First-principles data

bcc iron, +1.2% uniaxial strain along [001]
functional: EAM (force field)
cell volume per atom: 11.7 Å3/atom
expt.: unstrained Fe (Im-3m): volume 11.64 Å³/atom (10 K, diffraction)

Mn3Al4O6F6 (I-43m)
functional: PBE+U
cell volume per atom: 15.6 Å3/atom

anti-La2O3-type Mg3Sb2, -1% biaxial strain in the (11-20) plane
functional: r2SCAN
cell volume per atom: 25.9 Å3/atom
expt.: unstrained Mg3Sb2 (P-3m1): volume 26.18 Å³/atom (diffraction)

gray arsenic
functional: PBE+D3(BJ)
cell volume per atom: 20.9 Å3/atom
expt.: volume 21.33 Å³/atom (78 K, diffraction)

O6 Ru1 Sr2 Zr1 (I4/m, #87)
functional: r2SCAN
cell volume per atom: 13.0 Å3/atom

Ge1 Nb1 Si1 Zr1 (Pmm2, #25), at 12 GPa
functional: MACE-MPA-0 (machine-learned potential)
cell volume per atom: 16.3 Å3/atom

C1 Mo1 Si1 Ti1 (R3m, #160)
functional: PET-MAD-S 1.6 (machine-learned potential)
cell volume per atom: 12.9 Å3/atom

ordered Ge0.5Si0.5O2 (P-421m, #113)
functional: SevenNet-0 (machine-learned potential)
cell volume per atom: 8.8 Å3/atom

TiSi3O8 (R-3m), R-3m order with 38% unlike pairs
functional: SevenNet-0+D3(BJ) (machine-learned potential)
cell volume per atom: 18.9 Å3/atom

Co1 Ir3 Ni2 Si3 (P3m1, #156)
functional: PBEsol
cell volume per atom: 13.5 Å3/atom

As2 B1 In2 N1 (P3m1, #156), at 4.5 GPa
functional: PET-OMat-S (machine-learned potential)
cell volume per atom: 19.5 Å3/atom

half-Heusler ErNiSb, -0.75% biaxial strain in the (001) plane
functional: PET-OMat-S (machine-learned potential)
cell volume per atom: 20.7 Å3/atom
expt.: unstrained ErNiSb (F-43m): volume 20.55 Å³/atom (diffraction)